Computed values

## TmNiAs (space group F-43m), on the lattice of TmNiSb
PBEsol results
D(E) averaged from about 0.2 eV below to about 0.2 eV above EF: 3.292 states/eV per atom
⟨vF⟩: 0.566 10⁵ m/s
spin polarisation in the vicinity of the Fermi level: -89.22 %
largest atomic spin magnetic moment: 1.486 Bohr magnetons

## titanium trialuminide (space group Cmmm, orthorhombic)
optB88-vdW results
D(E) averaged from about 0.2 eV below to about 0.2 eV above EF: 0.562 states/eV per atom
⟨vF⟩: 4.575 10⁵ m/s

## IrRuSi2 (space group Pmn21, orthorhombic), in the unit cell of IrNiSi2
PBE results
D(E) averaged from about 0.2 eV below to about 0.2 eV above EF: 0.711 states/eV per atom

## Mn2FeNi3 (space group Pmmm)
PBE results
D(E) averaged from about 0.2 eV below to about 0.2 eV above EF: 1.195 states/eV per atom
spin polarisation in the vicinity of the Fermi level: 37.75 %
largest atomic spin magnetic moment: 2.357 Bohr magnetons

## CuZnO2 (space group P3m1)
PBE results
D(E) averaged from about 0.2 eV below to about 0.2 eV above EF: 0.702 states/eV per atom

## Hf2GeSiTe2 (space group P-4m2, tetragonal), (001)-plane biaxial strain: +3%
PBE results
D(E) averaged from about 0.2 eV below to about 0.2 eV above EF: 0.192 states/eV per atom

## barium disilicide (space group R-3m, rhombohedral), in the unit cell of CaSi2
r²SCAN results
remark: doubtful: the cells may differ in a second way, such as a distortion that only some of them made, so their differences needn't come from the stated change
D(E) averaged from about 0.2 eV below to about 0.2 eV above EF: 0.227 states/eV per atom

## IrRhPt6 (space group P-6m2, hexagonal)
PBE results
D(E) averaged from about 0.2 eV below to about 0.2 eV above EF: 1.841 states/eV per atom

## NaCl-type SmO, at 12 GPa
PBE results
D(E) averaged from about 0.2 eV below to about 0.2 eV above EF: 3.175 states/eV per atom
⟨vF⟩: 0.664 10⁵ m/s
spin polarisation in the vicinity of the Fermi level: 94.90 %
largest atomic spin magnetic moment: 5.454 Bohr magnetons

## NbSi4C4Sn (space group Imm2)
PBE results
D(E) averaged from about 0.2 eV below to about 0.2 eV above EF: 0.340 states/eV per atom

## platinum digermanide (space group I4/mmm, tetragonal)
LDA results
D(E) averaged from about 0.2 eV below to about 0.2 eV above EF: 0.562 states/eV per atom
⟨vF⟩: 6.157 10⁵ m/s

## CoPd3Ni2Si3 (space group P3m1, trigonal)
r²SCAN results
D(E) averaged from about 0.2 eV below to about 0.2 eV above EF: 0.394 states/eV per atom

## InMnO3 (space group P63/mmc, hexagonal)
LDA results
remark: not the ground state
D(E) averaged from about 0.2 eV below to about 0.2 eV above EF: 0.183 states/eV per atom
spin polarisation in the vicinity of the Fermi level: 22.75 %
largest atomic spin magnetic moment: 3.752 Bohr magnetons
experimental value: InMnO3 (hexagonal manganite, P63cm): ordered moment 3.25 μB (for Mn, 1.5 K, neutron powder diffraction)

## CoAuCu2Sn4 (space group P3m1, trigonal)
WC results
D(E) averaged from about 0.2 eV below to about 0.2 eV above EF: 0.442 states/eV per atom

## Mo2Ru3 (space group R-3m)
r²SCAN results
D(E) averaged from about 0.2 eV below to about 0.2 eV above EF: 1.186 states/eV per atom

## CuI2 (space group P4/mmm)
PBE+D3(BJ) results
remark: doubtful
D(E) averaged from about 0.2 eV below to about 0.2 eV above EF: 0.567 states/eV per atom

## ZrTaSiN (space group R3m, rhombohedral)
PBE results
D(E) averaged from about 0.2 eV below to about 0.2 eV above EF: 0.405 states/eV per atom
⟨vF⟩: 4.247 10⁵ m/s

## NbWS3Te (space group P3m1), -1.5% biaxial strain in the (0001) plane
PBE results
D(E) averaged from about 0.2 eV below to about 0.2 eV above EF: 0.482 states/eV per atom

## CsScBr2Cl (space group P4/mmm, tetragonal), (110)-plane biaxial strain: +0.75%
PBEsol results
D(E) averaged from about 0.2 eV below to about 0.2 eV above EF: 0.531 states/eV per atom
elastic strain energy: 0.535 meV atom⁻¹
average of the two in-plane principal stresses (tension taken as positive): 0.446 GPa

## δ-TiCu (space group P4/mmm, tetragonal)
WC results
D(E) averaged from about 0.2 eV below to about 0.2 eV above EF: 1.128 states/eV per atom
⟨vF⟩: 4.060 10⁵ m/s

## GaAlNP (space group Pmm2, orthorhombic), (010)-plane biaxial strain: +1%
rVV10 results
remark: doubtful
D(E) averaged from about 0.2 eV below to about 0.2 eV above EF: 0.032 states/eV per atom

## osbornite (titanium nitride)
PBE results
D(E) averaged from about 0.2 eV below to about 0.2 eV above EF: 0.405 states/eV per atom
⟨vF⟩: 7.286 10⁵ m/s

## W6Mo (space group Fmmm, orthorhombic), (010)-plane biaxial strain: +2%
PBE results
D(E) averaged from about 0.2 eV below to about 0.2 eV above EF: 0.508 states/eV per atom
elastic strain energy: 19.67 meV atom⁻¹
average of the two in-plane principal stresses (tension taken as positive): 9.432 GPa

## HFeSe2 (space group Pnnm, orthorhombic)
PBE results
remark: doubtful
D(E) averaged from about 0.2 eV below to about 0.2 eV above EF: 0.427 states/eV per atom
spin polarisation in the vicinity of the Fermi level: -1.76 %